formula	space group	system	functional	remark	result	experiment
hexagonal CaYNi₂As₂	P6₃/mmc, No. 194	neutral antisite yttrium on the calcium sublattice (Y_Ca), 36-atom supercell, elemental reference states	HSE06	doubtful: it includes the strain energy of another functional's geometry	formation energy -0.90 eV	-
WAlO4	Cmmm	-	PBEsol	-	calculated band gap 0.00 eV	-
orthorhombic Sr₂Sc₂CuAgTe₆	Amm2, No. 38	-	SCAN+rVV10	doubtful: it includes the strain energy of another functional's geometry	formation energy -1.23 eV/atom	-
In3Ga3Se5Te	P3m1	neutral In-on-Ga antisite (site 2 of 3), 48-atom cell	GAM	-	calculated widest gap near the Fermi level 0.479 eV; calculated gap between filled and empty levels 0.479 eV	-
double perovskite Ba₂CoReO₆	-	technetium dopant on a rhenium site (Tc_Re), 1 in every 4 substituted	r2SCAN	not the ground state	largest spin moment on one atom 2.696 μB	-
Ga3NPSb	P3m1	-	PBEsol	-	lowest optical phonon at the zone centre (negative if imaginary) 44.62 cm⁻¹	-
rhombohedral scandium(III) sulfide	R3̄c, No. 167	(101̄0) slab, 7.4 Å thick layer	HSE06	-	calculated smallest direct gap 2.768 eV	bulk Sc2S3 (Fddd): band gap = 2.53 eV (powder, diffuse reflection spectroscopy)
alpha-strontium metasilicate	C2/c, No. 15	potassium dopant on a strontium site (K_Sr) (site 2 of 2), 1 in every 6 substituted	optB88-vdW	-	net spin moment of the cell 0.995 μB; largest spin moment on one atom 0.089 μB	-
CsMo3Te3	P63/m	-	SevenNet-l3i5+D3(BJ) (machine-learned potential)	-	volume 28.7 Å³/atom	-
BaNi4Au8	I4/mmm	neutral Ni-on-Au antisite (14-fold site), 26-atom cell, from the pure elements	r2SCAN	-	formation energy 0.85 eV	-
orthorhombic SnTeS₄	Pmn2₁, No. 31	-	HSE06+D3(BJ)	-	calculated smallest direct gap 1.542 eV; hole mass (harmonic mean over directions) 0.666 m_e	-
rhombohedral bismuth indate	R3c, No. 161	(112̄0) slab, 8.8 Å thick layer	LDA	doubtful: it includes the strain energy of another functional's geometry	surface energy 1.17 J/m2	-
orthorhombic potassium peroxide	Cmce, No. 64	(110) slab, 7.2 Å thick layer	HSE06	-	electron affinity 0.76 eV	-
Sc2Hf2N3	C2/m	-	r2SCAN	-	volume 13.2 Å³/atom	-
NbVO5	P21/m	Ta substituting for V, 12.5% Ta	HSE06	-	calculated widest gap near the Fermi level 3.413 eV; calculated gap between filled and empty levels 3.413 eV	-
SrLaAuIn	F-43m	Ba substituting for La, 1 in 8	HSE06	-	substitution energy 0.39 eV	-